| Crystal | Symmetry | Case | Theory | Remark | Result | measured |
|---|---|---|---|---|---|---|
| AuCu2Zr | Fm-3m | - | PBE | - | incompressibility 142 GPa | - |
| B4NP3 | Pmm2 | - | PBE | - | me* 0.39 m_0 | - |
| Ga2La3Gd3O10 | Fmm2 | - | PBEsol | - | formation enthalpy -2.80 eV/atom | - |
| GaFe2N3 | Imm2 | +2.4% (100) biaxial strain | PBE | - | calculated bandgap 0.00 eV | - |
| Sn2GeSiO8 | I-4 | - | PBEsol | - | atomic volume 10.1 Å3/atom | - |
| GeSi2O6 | C222 | +3% (001) biaxial strain | PBEsol | doubtful | hole effective mass (harmonic mean over directions) 2.829 m_0 | - |
| WZrN2 | Imm2 | - | PET-OMat-S (machine-learned potential) | - | GH 193.6 GPa; E_Hill 475.4 GPa; Poisson's ratio (Voigt–Reuss–Hill average) 0.228; longitudinal sound velocity vl (polycrystalline) 6.998 km/s; transverse sound velocity vt of the polycrystalline aggregate 4.154 km/s; Debye temperature ΘD from the average sound velocity 611.8 K | - |
| BiSc3O6 | R-3 | 12% unlike-species pairs, R3 ordering | PBE | - | me* 1.50 m_0 | - |
| YOBr | - | sheet, using the SbOBr cell parameters | HSE06 | - | electron affinity (EA) 1.98 eV | - |
| NiFe4 | Fmmm | - | EAM (force field) | - | incompressibility 159 GPa | Fe0.8Ni0.2 (alloy, ε (hcp), P63/mmc): bulk modulus = 171.8 GPa (high-pressure phase, extrapolated to zero pressure, diamond-anvil XRD) |
| B1 LiCl | - | 6 GPa | PBE | - | me* 0.42 m_0 | - |
| Sb2S3 | Pnma | - | PBE+D3(BJ) | - | atomic volume 23.4 Å3/atom | volume = 24.16 Å³/atom (diffraction) |
| 6H-SiC | P63mc | +0.5% biaxial strain in the (0001) plane | PBEsol+D3(BJ) | - | hole effective mass (harmonic mean over directions) 0.611 m_0 | unstrained SiC (6H, P63mc): hole mass = 1 m_e (single overall value) |
| Al4P2AsSb | Cm | - | PBE+D3 | - | formation enthalpy -0.44 eV/atom | - |
| NbO2 | I4_1/amd | - | WC | - | density of states N(E) averaged over approximately EF ± 0.2 eV 0.246 states/eV per atom | - |
| hcp Ag | P63/mmc | - | PBEsol | - | atomic volume 16.7 Å3/atom | volume = 17.81 Å³/atom (diffraction) |